Simulation summary

DFT-r2SCAN run on Zr2AlGe (zirconium aluminum germanide) (space group Amm2, #38) finished: bulk modulus = 125 GPa
DFT-r2SCAN run on HP-Bi2O3 finished: bulk modulus = 42 GPa; vs experiment: bulk modulus = 32.8 GPa (equation of state from high-pressure diffraction)
DFT-PBEsol run on Hf4Zr6Ga3Sb3 (hafnium zirconium gallium antimonide) (space group P-62m, #189) finished: bulk modulus = 124 GPa
DFT-r2SCAN run on Y2NiInSn5 (space group Amm2) finished: bulk modulus = 69 GPa